Computed values

Task: estimate the PBE result for ordered Sn0.5Ge0.5O2 in Cmmm, #65 (+1.8% shear strain between [001] and [010]).
Answer: strain energy 0.788 meV/atom and shear stress 1.240 GPa

Q: What does PBEsol give for K4HgAs2 (potassium mercury arsenide) in R-3m, #166?
A: The directionally averaged hole effective mass (harmonic mean) is 1.889 m_e.

Q: What does MACE-MPA-0+D3(BJ) (machine-learned potential) give for ordered Sn0.5Ge0.5F4 in C2/m, #12 (+2% uniaxial strain along [010], other dimensions held)?
A: The strain energy is 3.796 meV/atom and the σ_uniaxial (tensile > 0) is 4.238 GPa.

Task: estimate the LDA result for ordered Mg0.25Zn0.75O in Cc, #9 (remark: doubtful: it includes the strain energy of another functional's geometry).
Answer: relative energy taking the Cm atomic ordering with 42% unlike-species pairs as zero -0.287 meV/atom

Q: What does AM05 give for GaY3N4 (gallium yttrium nitride) in P-43m, #215?
A: The electron band mass is 0.27 m_e.

Task: estimate the PET-OMAD-S (machine-learned potential) result for ZnMgSSe in P3m1, #156 (-0.8% uniaxial strain along [0001]).
Answer: mean atomic volume 22.4 Å3/atom

Q: What does r2SCAN give for a 2D form of ordered GeS0.5Se0.5 (+1% biaxial strain in its plane) (remark: doubtful: it relaxed to a cell whose proportions differ from the given one's by over 8%)?
A: The softest optical mode frequency at q = 0 (negative if unstable) is 40.12 cm^-1.

Q: What does r2SCAN give for TiNi martensite (-4.5% biaxial strain in the (010) plane, other dimensions held) (remark: without LO-TO splitting)?
A: The highest optical phonon frequency at Γ is 311 cm^-1.

Task: estimate the r2SCAN result for TaSi2 (tantalum silicide) in I4/mmm, #139 (remark: doubtful: differences from other cells or methods may come from unequal k-meshes, smearings or other settings; without LO-TO splitting).
Answer: highest optical phonon frequency at Γ 349 cm^-1

Task: estimate the rigid-ion Morse (force field) result for BaCaTi2O6 (barium calcium titanium oxide) in Fm-3m, #225 (-1.5% biaxial strain in the (111) plane).
Answer: mean atomic volume 11.9 Å3/atom

Q: What does PBE+D3(BJ) give for ordered SnS1.5Se0.5 in P3m1, #156 (+0.5% biaxial strain in the (0001) plane)?
A: The a-axis lattice constant is 3.727 angstrom, the c is 11.71 angstrom, the volumetric mass density is 4.861 g/cm3, the mean nearest-neighbour distance is 2.617 angstrom, the shortest center-to-vertex distance in the Sn coordination polyhedron is 2.597 angstrom and the maximum first-shell Sn–neighbour separation r_max is 2.693 angstrom.

Measurements on unstrained WSe2 (P63/mmc) find a highest zone-centre phonon of 310 cm⁻¹ (resonant Raman scattering).
Q: What does PBE+D3(BJ) give for 2H-WSe2 (+3% shear strain between [1-100] and [0001]) (remark: without LO-TO splitting)?
A: The highest optical phonon frequency at Γ is 306 cm^-1.